B3N2P (space group I-4m2, No. 119), (100) face, 5.5 Å thick / rev-vdW-DF2 / computed E_g (direct) 1.543 eV
MgSc2Hf (space group R-3m), (10-10) surface, 3.7 Å film / DFT (r2SCAN) (remark: doubtful: a label or description may not fit the structure that was computed) / geometric slab thickness excluding atomic radii 3.475 angstrom
La3ScLu4S12 (space group Pm, No. 6) / DFT (r2SCAN) / hole eff. mass (directional harmonic avg.) 0.578 mₑ / mixing energy relative to LaLuS3 and ScLuS3 in the Pnma structure 11.39 meV per atom
SrSnO3 (space group R-3c) / r2SCAN+D3(BJ)-ATM / cell volume per atom 13.2 A^3/atom [lab value: SrSnO3 (Pnma): volume = 13.13 Å³/atom (diffraction)]
Ag2HgGeS3Se (space group Cm), (010) surface, 7.9 Å film / r2SCAN+SOC (remark: doubtful: it includes the strain energy of another functional's geometry) / surface energy 0.31 J m⁻²
ordered Sn0.5Si1.5GePbC2 (space group P1, No. 1) / PET-OMat-S (machine-learned potential) / bulk modulus 84 GPa
ordered InP0.5As0.5 (space group R3, No. 146), Se dopant on an As site (site 1 of 2), 1 out of 8 / DFT (r2SCAN) / length of lattice vector a 10.43 angstrom / c lattice constant 12.75 angstrom / mean dopant-site bond length (CN = 4) 2.782 angstrom / volumetric strain based on volume per atom 0.867 %
KTl (space group Cmce, No. 64), neutral K vacancy (next to 4 K and 6 Tl), 24-atom supercell / AM05 (remark: doubtful) / total spin moment per cell 0.419 Bohr magnetons / maximum local spin moment 0.017 Bohr magnetons
TiCuAl6 (space group P4/mmm, No. 123), neutral Al vacancy (next to 8 Al and 4 Cu), 32-atom cell, chemical potentials of the pure elements / DFT-PBEsol / formation energy 0.58 eV
Mg2AuSn (space group P4/mmm), (110) surface, 9.2 Å film / MS-B86bl (remark: doubtful: it includes the strain energy of another functional's geometry) / surface energy 0.72 J m⁻²
B2PSb (space group R3m, No. 160), Si dopant on a P site (site 2 of 2), 1 out of 18 / r2SCAN+SOC (remark: doubtful: it includes the strain energy of another functional's geometry) / ΔE_sub 0.45 eV
Al4InGaSe6 (space group Cm, No. 8) / HSE06+D3 / mixing energy relative to In5GaSe6 and Al5GaSe6 in the Cm structure -2.509 meV per atom